Calculated properties

MACE-MPA-0+D3(BJ) (machine-learned potential) predicts that beta-trisilicon tetranitride in No. 176 (initially P63/m) has a ΔE (vs. P31c phase) of -8.99 meV per atom.
PBE gives rutile tin(IV) oxide (initial structure: rutile) an isotropic shear modulus μ (Hill approximation) of 84.16 GPa, a Hill-averaged Young's modulus of 217.1 GPa, a single-crystal elastic constant C11 of 209.2 GPa, a single-crystal elastic constant C12 of 140.4 GPa, a single-crystal elastic constant C13 of 128.0 GPa and a single-crystal elastic constant C33 of 377.1 GPa. Measurements on SnO2 (P42/mnm) find a shear modulus of 101.8 GPa (rutile), a Young's modulus of 230 GPa (typical, dense ceramic), a C11 of 261.7 GPa (cassiterite (rutile structure), 298 K), a C12 of 177 GPa (single crystal, ultrasonic pulse superposition), a C13 of 155.5 GPa (cassiterite (rutile structure), 298 K) and a C33 of 449.6 GPa (single crystal).
SevenNet-0 (machine-learned potential) predicts that fct iron platinum (biaxially strained by -0.8% in the (001) plane) has a strain-induced change in total energy of 1.442 meV per atom and a mean in-plane stress (negative in compression) of -2.107 GPa.
r2SCAN gives TaNbRu2 in P4mm (+4.5% biaxial strain in the (110) plane, other dimensions held) an avg. NN distance rNN of 2.717 Å, a shortest Ru–neighbor distance in the first coordination shell of 2.622 Å and a maximum first-shell bond length around ruthenium of 3.344 Å.
HSEsol gives TiAl2PbO6 in No. 123 (using the PbAl2HfO6 cell parameters) a theoretical electronic band gap of 1.2 eV.
r2SCAN predicts that Ca2YFe3O8 in P4/mmm has a largest local spin magnetic moment μ_spin of 3.930 Bohr magnetons.
PET-OMat-S (machine-learned potential) predicts that NiCo2PtSi8 in No. 160 has an isotropic shear modulus μ (Hill approximation) of 47.38 GPa, a Hill-averaged Young's modulus of 128.2 GPa, a single-crystal elastic constant C11 of 214.3 GPa, a single-crystal elastic constant C12 of 108.8 GPa, a single-crystal elastic constant C13 of 112.9 GPa and a single-crystal elastic constant C33 of 212.1 GPa.
PBEsol predicts that 51R-carborundum has a lattice parameter a of 3.078 Å, a lattice parameter c of 128.4 Å, a ρ_calc of 3.223 g/cm^3, an avg. NN distance rNN of 1.885 Å and a shortest Si nearest-neighbor distance of 1.884 Å. Measurements on it find a = 3.073, c = 128.18 Å (51R) and a density of 3.218 g/cm³ (51R, 300 K).
LDA predicts that a sheet of GeBi2Se2Te2 (remark: doubtful) has an ionization potential (IP) of 5.4 eV.
PW91 gives Pt3Fe2 in No. 166 (alternating spin-up and spin-down (11-20) planes) (remark: doubtful: it includes the strain energy of another functional's geometry) a total energy with respect to the ferromagnetically initialised solution of -103.7 meV per Fe atom.
r2SCAN gives AgAsO2 in No. 99 a theoretical electronic band gap of 0.0 eV.
PBE+D3(BJ) gives FeSbS4 in No. 8 a density of states N(E) averaged over approximately EF ± 0.4 eV of 0.751 states/eV per atom and a largest local spin magnetic moment μ_spin of 1.868 Bohr magnetons.
PET-OMat-S (machine-learned potential) gives trinickel silicide in No. 221 (biaxially strained by +2% in the (001) plane) a strain-induced change in total energy of 8.103 meV per atom and a mean in-plane stress (negative in compression) of 5.699 GPa.
vdW-DF-cx gives TaSiC2 in No. 160 a formation energy of 0.1 eV/atom.
MACE-MPA-0 (machine-learned potential) predicts that NbWCo4 in F-43m has a minimum optical phonon frequency ω_min at the Γ point (imaginary modes negative) of 55.58 cm^-1.
rigid-ion Morse (force field) predicts that Zr2GeSiO8 in No. 82 (biaxially strained by -2% in the (001) plane) has a strain-induced change in total energy of 16.45 meV per atom and a mean in-plane stress (negative in compression) of -13.25 GPa.
r2SCAN gives GaBSb2 in No. 115 a bulk modulus K of 72 GPa.
r2SCAN gives rutile TiO2 in P42/mnm (+1.2% biaxial strain in the (001) plane) a strain-induced change in total energy of 2.974 meV per atom and a mean in-plane stress (negative in compression) of 4.394 GPa.
PBE predicts that LaNiAl in Pnma has a mean atomic volume of 20 Å³ per atom.
PBE gives AgNaSe in No. 139 an average electron effective mass of 0.35 m_e.
PBEsol gives Ni2CoPtGe2Si2 in No. 6 a lattice parameter a of 5.281 Å, a b lattice parameter of 3.415 Å, a lattice parameter c of 5.817 Å, a ρ_calc of 9.068 g/cm^3, an avg. NN distance rNN of 2.310 Å and a cell angle beta (conventional cell) of 90.59 deg.
PBE predicts that KAs4O6I in No. 191 has a lattice parameter a of 5.366 Å, a lattice parameter c of 9.598 Å, a ρ_calc of 3.897 g/cm^3, an avg. NN distance rNN of 2.112 Å, a shortest As–neighbor distance in the first coordination shell of 1.842 Å and a maximum first-shell bond length around arsenic of 1.842 Å. When KAs4O6I (P6/mmm) is measured, a = 5.27, c = 9.157 Å (diffraction).
PBEsol predicts that VTiSi4 in No. 38 (biaxially strained by +1.2% in the (010) plane) has a density of states N(E) averaged over approximately EF ± 0.2 eV of 0.506 states/eV per atom, a strain-induced change in total energy of 3.024 meV per atom and a mean in-plane stress (negative in compression) of 3.062 GPa.
PBEsol gives wurtzite lithium fluoride in No. 186 (biaxially strained by -2% in the (0001) plane) a lattice parameter a of 3.035 Å, a lattice parameter c of 4.915 Å, a ρ_calc of 2.196 g/cm^3, an avg. NN distance rNN of 1.850 Å, a shortest Li–neighbor distance in the first coordination shell of 1.850 Å and a maximum first-shell bond length around lithium of 1.866 Å. In experiments on unstrained LiF (halite type, Fm-3m), the density is 2.638 g/cm³ (X-ray density).
PBE gives a two-dimensional structure of Sn3CaO4 (both in-plane lattice constants changed by +3%) (remark: doubtful) a CBM depth below vacuum of 3.0 eV.
SevenNet-0 (machine-learned potential) predicts that Co4GeSi3 in Pmc21 has a formation energy of -0.5 eV/atom.
LDA predicts that GaAlSe3 in No. 155 has an isotropic shear modulus μ (Hill approximation) of 33.99 GPa, a Hill-averaged Young's modulus of 89.29 GPa, a single-crystal elastic constant C11 of 133.7 GPa, a single-crystal elastic constant C12 of 62.62 GPa, a single-crystal elastic constant C13 of 47.00 GPa and a single-crystal elastic constant C33 of 138.0 GPa.
LAK predicts that Al5CoW2 in No. 123 ([100] axis strained uniaxially by +1%) has a magnetic moment per atom of 0.2 μB/atom.
LDA predicts that W2Mo2S5Se3 in P3m1 has a theoretical Eg (direct) of 0.494 eV.
LAK predicts that diamond-cubic Ge in Fd-3m has a mean atomic volume of 24 Å³ per atom. Experiment gives it a volume of 22.64 Å³/atom (298 K, diffraction).
SevenNet-0 (machine-learned potential) gives AuNi2Ir in No. 47 (under an applied pressure of 3 GPa) a mean atomic volume of 13 Å³ per atom.
PBEsol predicts that CdMnSe2 in Pm has a largest local spin magnetic moment μ_spin of 4.039 Bohr magnetons.